DFT results

## La2PbI2 (R-3m), -0.5% biaxial strain in the (001) plane
M05-2X results
theoretical band-gap energy: 2.71 eV

## cobalt palladium nickel silicide CoPdNi2Si4 (Pm), -3% biaxial strain parallel to (001)
DFT-PBEsol results
density of states N(E) averaged over approximately EF ± 0.2 eV: 0.271 states/eV per atom
strain energy: 23.41 meV atom⁻¹
⟨σ∥⟩ (tension positive): -10.12 GPa

## chromium tungsten nitride CrWN2 (Cm)
DFT-PBEsol results
minimum first-shell distance around N: 2.080 Å
distance from N to its farthest first-shell neighbor: 2.129 Å

## YPd2Al3 (P6/mmm)
DFT-r2SCAN results
formation energy per atom: -0.91 eV/atom

## FeBi2F8 (C2/m), +1.5% biaxial strain in the (001) plane
DFT (LDA) results
magnetic moment per atom: 0.36 μ_B/atom

## barium cobalt gold nitride Ba2CoAuN2 (Pmmm)
DFT-r2SCAN results
magnetic moment per atom: 0.00 μ_B/atom

## Ta-Ir-Rh-Al compound Ta4IrRhAl6 (P-3m1)
DFT-r2SCAN results
average volume per atom: 15.2 Å3/atom

## rock-salt SnTe (Fm-3m), uniaxially strained by +0.5% along [111]
DFT-PBEsol results
optical reflectance for 589 nm light: 72.75 %
589 nm refractive index: 3.189
optical constant k at λ = 589 nm: 5.409
193 nm refractive index: 1.478
optical constant k at λ = 193 nm: 2.106
experiment: unstrained SnTe (rock salt, Fm-3m): refractive index 6.5 (300 K)

## lutetium scandium indium nitride Lu2ScInN (P4/mmm), keeping the Y2ScInN lattice
PET-OMat-S (machine-learned potential) results
K0: 76 GPa

## Ge6SSe3Te2 (P3m1), +2% biaxial strain in the (0001) plane
DFT-HSE06 results
theoretical band-gap energy: 0.89 eV

## CsCoC4O4 (I-4), -1% biaxial strain parallel to (001)
DFT-PBEsol results
theoretical direct gap Eg,dir: 3.982 eV

## CdBe2ZnS4 (P3m1)
DFT-HSE06 results
formation energy per atom: -0.89 eV/atom

## Sc4BAs2 (I4/mmm), keeping the Sc4BSb2 lattice
DFT-HSE06 results
theoretical band-gap energy: 0.00 eV

## Cd-Fe-Ir compound CdFeIr2 (Fm-3m)
PET-OMat-S (machine-learned potential) results
K0: 198 GPa

## hafnium titanium chromium nitride Hf2TiCrN4 (Pmm2), -0.8% biaxial strain parallel to (100)
DFT-HSE06 results
theoretical band-gap energy: 0.00 eV

## barium manganese sulfide Ba2MnS3 (Pnma)
r2SCAN+rVV10 results
remark: not the ground state
electron effective mass m*: 1.30 mₑ

## Hf-Mn-Fe-Co compound Hf4Mn2Fe3Co3 (P-1)
PBEsol+DMFT results
highest long-lived on-site d-electron moment in the paramagnetic (PM) phase: 1.225 μB
largest instantaneous d-shell magnetic moment: 2.325 μB
effective mass enhancement: 1.853

## CoNi2Al (P4/mmm)
WC results
density of states N(E) averaged over approximately EF ± 0.2 eV: 1.055 states/eV per atom
mean carrier speed at the Fermi energy: 2.150 10⁵ m/s
spin polarization near the Fermi level: -63.87 %
maximum atom-resolved spin moment: 1.145 μB

## Co-Pt-Au-Cu compound Co2Pt4AuCu (P4mm), -1.5% biaxial strain parallel to (110)
DFT-r2SCAN results
density of states N(E) averaged over approximately EF ± 0.2 eV: 0.714 states/eV per atom
spin polarization near the Fermi level: -51.71 %
maximum atom-resolved spin moment: 2.243 μB
strain energy: 4.039 meV atom⁻¹
⟨σ∥⟩ (tension positive): -3.236 GPa

## Ta-Ru compound TaRu3 (Pmm2), keeping the CrRu3 lattice
DFT-r2SCAN results
density of states N(E) averaged over approximately EF ± 0.2 eV: 0.923 states/eV per atom
mean carrier speed at the Fermi energy: 4.155 10⁵ m/s

## C4Te6 (P2_1/c), under 8 GPa
rVV10 results
average volume per atom: 21.6 Å3/atom

## Cu2ZnSiS4 (Pmn2_1), uniaxially strained by -0.75% along [001]
MACE-MPA-0 (machine-learned potential) results
average volume per atom: 18.4 Å3/atom
experiment: unstrained Cu2ZnSiS4 (Pmn21): volume 18.26 Å³/atom (296 K, diffraction)

## calcium zinc oxide CaZn2O3 (Immm), under 10 GPa
DFT-r2SCAN results
average volume per atom: 10.8 Å3/atom

## Ta-Zr-Co compound TaZr3Co4 (Pmmm)
DFT-PBEsol results
formation energy per atom: -0.26 eV/atom